{"formula": "Al4CuRu", "sg": "P21/m, monoclinic", "case": "(100) face, thickness t = 8.2 Å", "xc": "DFT-PBE", "work function [eV]": 4.22}
{"formula": "bcc In", "case": "(111) face, thickness t = 5.5 Å", "xc": "DFT-PBEsol", "work function [eV]": 4.17, "experiment": "In (I4/mmm): work function 4.12 eV"}
{"formula": "1T-PdTe2", "case": "(0001) biaxial strain, ε∥ = -1%", "xc": "DFT-PBEsol", "density of states within about 0.4 eV of the Fermi level [states/eV per atom]": 0.478}
{"formula": "BBeTi", "sg": "P-6m2, hexagonal", "xc": "DFT-r2SCAN", "density of states within about 0.4 eV of the Fermi level [states/eV per atom]": 0.397}
{"formula": "half-Heusler NiSbZn", "case": "Au dopant on a Ni site, 1 of 8 replaced", "xc": "DFT-PBEsol", "density of states within about 0.4 eV of the Fermi level [states/eV per atom]": 0.339}
{"formula": "AlF9FeGa", "sg": "P3m1, trigonal", "xc": "PBE+U", "theoretical band gap [eV]": 3.79}
{"formula": "Ag2Cl6Re", "sg": "R-3, rhombohedral", "case": "Cd dopant on an Ag site, 12.5% Cd substitution", "xc": "HSEsol", "remark": "doubtful: the k-mesh, or the interpolation on it, may be too coarse", "theoretical widest gap near the Fermi level [eV]": 1.574, "theoretical gap between filled and empty levels [eV]": 0.391}
{"formula": "wurtzite BP", "case": "Te dopant on a P site, 1 of 18 replaced", "xc": "DFT-PBE", "lattice constant a [Å]": 3.235, "lattice constant c [Å]": 5.325, "mean distance from the doped site to its 4 nearest neighbours [Å]": 2.200, "change in volume per atom [%]": 2.547}